Calculated properties

Task: estimate the GW (G0W0@PBE) result for SnSr₄Te₅ (space group I4/mmm) (uniaxially strained by +1.5% along [001], zero transverse strain).
Answer: calculated energy band gap 1.22 eV

Q: What does LDA give for InLuC₃N₆ (space group R3)?
A: The directional harmonic mean hole mass ⟨1/mh*⟩⁻¹ is 1.468 m_0.

Q: What does SevenNet-0 (machine-learned potential) give for InZn₂Y₃ (space group P4/mmm)?
A: The cell volume per atom is 24.2 Å3/atom.

Q: What does PBEsol give for AlNaS₂ (space group I4̄2d)?
A: The directional harmonic mean hole mass ⟨1/mh*⟩⁻¹ is 0.737 m_0, the G_VRH is 11.80 GPa, the VRH Young's modulus is 31.91 GPa, the elastic stiffness c11 is 81.87 GPa and the elastic stiffness c12 is 28.92 GPa.

Q: What does PBEsol give for Al₂Zn₂MgCa (space group P3̄m1) (cell parameters taken from BaMgZn₂Al₂)?
A: The ρ0λ along c is 14.72 10⁻¹⁶ Ω m².

Task: estimate the optB88-vdW result for L12 Pt3In (space group Pm-3m) (+1.5% uniaxial strain along [111]).
Answer: lowest Γ-point phonon frequency excluding acoustic modes (imaginary reported as negative) 88.15 1/cm

Task: estimate the HSE06+BSE result for Ga2AlN3 (space group P3m1) (-1.5% uniaxial strain along [0001]).
Answer: n(589 nm) with excitonic effects 2.315

Experiment gives LiAlSe2 (Pna21) a band gap of 3.6 eV (powder, optical band gap).
Task: estimate the evGW@r2SCAN result for LiAlSe2 (space group I-42d).
Answer: calculated energy band gap 4.89 eV

Task: estimate the r2SCAN+rVV10 result for ordered ZnSe₀.₇₅Te₀.₂₅ (space group Pmm2).
Answer: formation energy per atom -0.57 eV/atom

Q: What does HSE06 give for CuRhMo₆ (space group Pm3̄)?
A: The electronic density of states near the Fermi level (within about 0.2 eV) is 0.818 states/eV per atom.

Q: What does rMS-RPBEl give for ZnAgCu₂ (space group P4/mmm)?
A: The calculated energy band gap is 0.00 eV.

Q: What does PBEsol give for Pd₃V₂ (space group I4/mmm)?
A: The formation energy per atom is -0.25 eV/atom.

Q: What does PET-MAD-S 1.6 (machine-learned potential) give for Al₃InAs₃N (space group Pm) (remark: without LO-TO splitting)?
A: The highest phonon wavenumber at q = 0 (without LO–TO splitting) is 615 1/cm.

Q: What does PBEsol give for ordered Cd₀.₅Zn₀.₅Sn₀.₅Ge₀.₅S₂ (space group Pm)?
A: The lowest Γ-point phonon frequency excluding acoustic modes (imaginary reported as negative) is 48.59 1/cm.

Task: estimate the r2SCAN result for SnSc₂MgO₆ (space group R3).
Answer: lowest Γ-point phonon frequency excluding acoustic modes (imaginary reported as negative) 192.7 1/cm, average high-frequency dielectric constant 3.987, mean long-wavelength refractive index 1.997 and birefringence Δn (ne − no) -0.054

Task: estimate the MS0 result for Zn₂Cu₄Y (space group I4/mmm) (biaxially strained by +2.25% in the (001) plane).
Answer: electronic density of states near the Fermi level (within about 0.2 eV) 0.451 states/eV per atom

Task: estimate the GAM result for HgCs₄P₂ (space group R3̄m) (remark: doubtful).
Answer: ε(0) 9.6

Task: estimate the r2SCAN result for ordered Zn₀.₅Cd₀.₅O (space group P4/mmm) (+1.2% strain applied along the [001] axis).
Answer: lowest Γ-point phonon frequency excluding acoustic modes (imaginary reported as negative) -127.5 1/cm

Task: estimate the PBEsol result for AuPdTi₂ (space group Fm3̄m) (remark: doubtful: the cell is unstable against strain in DFT).
Answer: elastic stiffness c11 139.9 GPa, elastic stiffness c12 178.5 GPa and elastic stiffness c44 42.80 GPa

Q: What does LDA give for YInSiGeO7 (space group P1)?
A: The me* is 0.41 m_0.

Task: estimate the MS-PBEl result for Hf2RuPd (space group P4/mmm).
Answer: electronic density of states near the Fermi level (within about 0.2 eV) 0.698 states/eV per atom and average band velocity magnitude at EF 4.761 10⁵ m/s

Task: estimate the r2SCAN result for AlNaCs₂Br₆ (space group Fm3̄m).
Answer: crystal density 4.076 g/cm³, nearest-neighbor distance averaged over all atoms 2.829 Å, lattice parameter a 10.90 Å and average distance between each Br atom and its closest neighbour 2.521 Å

Task: estimate the r2SCAN result for SnFe3Ge2 (space group P6/mmm) (-1.5% uniaxial strain along [11-20], other dimensions held).
Answer: magnetic moment 1.08 μ_B/atom

Q: What does optB88-vdW give for Ru₂VZr (space group P4/mmm)?
A: The formation energy per atom is -0.38 eV/atom.

Task: estimate the r2SCAN result for Ga₇N₂P₂As₃ (space group R3m) (biaxially strained by +0.75% in the (0001) plane).
Answer: E(ε) − E(0) 1.266 meV/atom and half-trace of the in-plane stress tensor (compression negative) 1.422 GPa

Task: estimate the MACE-MPA-0 (machine-learned potential) result for Sc₂MgO (space group R3̄m).
Answer: bulk modulus K 80 GPa

Q: What does rVV10 give for Pt3SSe2Te3 (space group P3m1) (+2% uniaxial strain along [1-100])?
A: The calculated energy band gap is 0.00 eV.

Task: estimate the PBEsol+U result for Mn₂GeTe₄ (space group I4̄2m).
Answer: largest local magnetic moment (spin contribution) 4.384 Bohr magnetons

Task: estimate the PBEsol result for CsRbAg2S2 (space group P4mm).
Answer: me* 0.20 m_0

Q: What does LDA give for Ta₄Ti (space group R3̄m) (biaxially strained by -3.6% in the (0001) plane)?
A: The electronic density of states near the Fermi level (within about 0.2 eV) is 1.559 states/eV per atom, the E(ε) − E(0) is 37.79 meV/atom and the half-trace of the in-plane stress tensor (compression negative) is -9.751 GPa.

Q: What does PBEsol give for SiSeS (space group I2₁2₁2₁)?
A: The highest Γ-point phonon frequency of the simulation cell is 526.0 1/cm and the formation energy referenced to the I4̄2d phases of SiS₂ and SiSe₂ is 6.416 meV/atom.

Q: What does r2SCAN give for Al5As2Bi3 (space group R3m) (on the lattice of Al5As2Sb3)?
A: The nearest-neighbor distance averaged over all atoms is 2.546 Å and the mean distance between the bismuth site and the 4 closest atoms is 2.651 Å.